Calculated properties

La1 Pd1 Sb1 (F-43m, no. 216) | PET-OMat-S (machine-learned potential) | B0: 75 GPa
hcp K (P63/mmc) | r²SCAN | B0: 4 GPa [lab value: K (Im-3m): bulk modulus = 3.1 GPa (isothermal, static compression)]
Hf1 Ni2 Ti1 W2 (Imm2, no. 44) | GGA-PBEsol | B0: 206 GPa
Cu1 Hf1 Pd2 (P4/mmm, no. 123) | PET-OMAD-S (machine-learned potential) | B0: 161 GPa
In1 Lu1 O8 Sb2 (Cm, no. 8) | GGA-PBEsol | B0: 140 GPa
cadmium silicon arsenide (P-4m2, no. 115) | vdW-DF2 | B0: 44 GPa
B1 In1 Sb2 (P-4m2, no. 115) | GGA-PBEsol | B0: 63 GPa
Al1 Ca1 La2 O1 (P4/mmm, no. 123) | HSE | B0: 66 GPa
As9 Ba4 P3 (P1, no. 1) | PET-MAD-S 1.6 (machine-learned potential) | B0: 34 GPa
copper aluminum oxide (C2/m, no. 12) | GGA-PBEsol | B0: 182 GPa [lab value: CuAlO2 (R-3m): bulk modulus = 200 GPa (high-pressure X-ray diffraction)]
Mg2 Pt3 Sc2 (R-3m, no. 166) | GGA-PBEsol | B0: 109 GPa
Al4 Cu1 Ir2 Mo1 (P4mm, no. 99) | GGA-PBEsol | B0: 193 GPa
Ta1 Ti1 W2 (Fm-3m, no. 225) | HISS | B0: 243 GPa
La4 O2 S3 Te1 (Cm, no. 8) | GGA-PBEsol | B0: 77 GPa
Ag2 Be1 Se4 Sn1 (I-4, no. 82) | MACE-MPA-0 (machine-learned potential) | B0: 48 GPa
Cu1 Mg1 Nb1 Ni1 (F-43m, no. 216) | GGA-PBEsol | B0: 148 GPa